Computed values

LaOS in C2/m by DFT-r2SCAN → volume 19.6 Å³ per atom [experiment: LaOS (Cmce): volume = 19.43 Å³/atom (diffraction)]